SmN (Fm-3m): theory against experiment

Density
- calculated, r²SCAN+rVV10: 8.53 g/cm³
- calculated, GGA-PBEsol: 8.956 g/cm³
- calculated, r²SCAN: 8.42 g/cm³
- calculated, GGA-PBE: 8.38 g/cm³
- expt.: 8.5 g/cm³
- expt.: 8.494 g/cm³ (X-ray)

Formation energy
- calculated, r²SCAN: -1.732 eV/atom
- calculated, GGA-PBE: -1.455 eV/atom
- calculated, r²SCAN+rVV10: -1.823 eV/atom
- expt.: -330 kJ/mol, or -1.71 eV/atom (formation enthalpy, rock salt)

Net moment
- calculated, DFT-LDA: 2.5 μB/atom
- calculated, GGA-PBEsol: 2.5 μB/atom
- calculated, r²SCAN: 2.5 μB/atom
- calculated, HISS: 2.5 μB/atom
- calculated, r²SCAN+SOC: 2.49 μB/atom
- calculated, HSE: 2.5 μB/atom
- calculated, optB86b-vdW+U: 2.5 μB/atom
- expt.: 0.0175 μB/atom (roughly, with spin and orbital parts nearly cancelling)